Calculated properties

| crystal | symmetry | case | functional | average volume per atom [Å^3/atom] | experiment |
|---|---|---|---|---|---|
| wolframite-type indium vanadate | - | (100) in-plane biaxial strain of -1% | GGA-PBEsol | 10.9 | unstrained InVO4 (Cmcm): volume = 13.53 Å³/atom (diffraction) |
| CdMg5 | P-62m | - | GGA-PBEsol | 21.6 | - |